Computed values

LDA run on Pt2S2Se4Ti, 2D sheet (remark: doubtful) finished: electron affinity = 5.22 eV
optB86b-vdW run on rhombohedral NiRu [R-3m] finished: density of states within about 0.2 eV of the Fermi level = 1.306 states/eV per atom, mean Fermi velocity = 3.682 10⁵ m/s
SevenNet-l3i5 (machine-learned potential) run on rhombohedral CoCu2Ni2 [R3m], -0.5% (0001) biaxial strain finished: energy relative to the unstrained cell = 0.666 meV/atom, mean in-plane stress, positive in tension = -1.909 GPa
PBE run on trigonal Al2As2GaP [P3m1] finished: volume = 22.6 Å³/atom
PET-OMAD-S (machine-learned potential) run on ReO3-type O3W finished: energy relative to the P21/c structure = 21.47 meV/atom
PBEsol run on ZrWO5 [Pm], +2% biaxial strain in the (001) plane finished: volume = 14.1 Å³/atom
PET-MAD-S 1.6 (machine-learned potential) run on orthorhombic CdPbS6Zr2 [Pmm2] (remark: without LO-TO splitting) finished: highest zone-center phonon = 396 cm-1
PBE0@PBE run on FeSi-type RuSi, +1.5% biaxial (110) strain at constant perpendicular cell length (remark: doubtful: the step to a band edge, which was taken from another method's bands, may not hold here) finished: theoretical smallest direct gap = 0.972 eV [measured: unstrained RuSi (P213): band gap 0.26 eV (electrical transport)]
PBEsol run on orthorhombic O6PbSr2Zr [Amm2] finished: electron effective mass = 0.27 m_e
MACE-MPA-0+D3(BJ) (machine-learned potential) run on orthorhombic Al2B3N4P [Imm2] finished: lowest optical phonon at the zone centre (negative if imaginary) = 181.3 cm⁻¹
RPBE run on MoIr [P-3m1] finished: volume = 15.4 Å³/atom [measured: MoIr (Pmma): volume 14.64 Å³/atom (diffraction)]
PBE run on hexagonal S3W [P6/mmm] finished: elastic constant C33 = 201.9 GPa, elastic constant C44 = 17.69 GPa